1. orthorhombic MoBr3 in Pmmn: r2SCAN+D4 maximum atomic magnetic moment μ_max 1.89 μB, Js 0.00 T
2. triclinic FeCuF5 in P-1: r2SCAN+U net magnetic moment μ 0.00 μB per atom
3. rhombohedral V4O7 in R3m: DFT-PBE cell volume per atom 12.6 Å^3/atom; vs experimental value: V4O7 (P-1): volume 9.82 Å³/atom (diffraction)
4. tetragonal Pt4BaB4 in I4/m: DFT-PBE density 12.34 g cm⁻³, energy relative to the most stable decomposition products 62 meV atom⁻¹, energy of cohesion 5.85 eV per atom, density of states at the Fermi level 0.20 per eV per atom
5. orthorhombic LiBS3 in Aea2: DFT (r2SCAN) net magnetic moment μ 0.00 μB per atom
6. orthorhombic Y2TlCl7 in Cmmm: hybrid DFT (HSE06) cell volume per atom 30.3 Å^3/atom
7. orthorhombic VZn2N3 in Cmc21: DD-r2SCANH with spin-orbit coupling calculated energy band gap 2.31 eV; vs experimental value: VZn2N3 (alloy, P63mc): band gap 2.15 eV (film, optical transmittance edge)
8. orthorhombic B2O3 in Fdd2: DFT (r2SCAN) ΔEf -2.49 eV per atom; vs experimental value: B2O3 (P3121): formation enthalpy -1270 kJ/mol, or -2.64 eV/atom (298 K, Kubaschewski thermochemical tables)
9. ScMn6Ga6 in Amm2: DFT (r2SCAN) density 6.58 g cm⁻³, energy relative to the most stable decomposition products 41 meV atom⁻¹, energy of cohesion 3.37 eV per atom, density of states at the Fermi level 0.29 per eV per atom
10. cubic BiLaBa2O6 in Fm-3m: DFT-PBEsol ΔEf -2.41 eV per atom
11. tetragonal CmVO4 in I41/amd: DFT (r2SCAN) cell volume per atom 14.2 Å^3/atom
12. Ca2RhRuO6 in C2/m: DFT (r2SCAN) net magnetic moment μ 0.10 μB per atom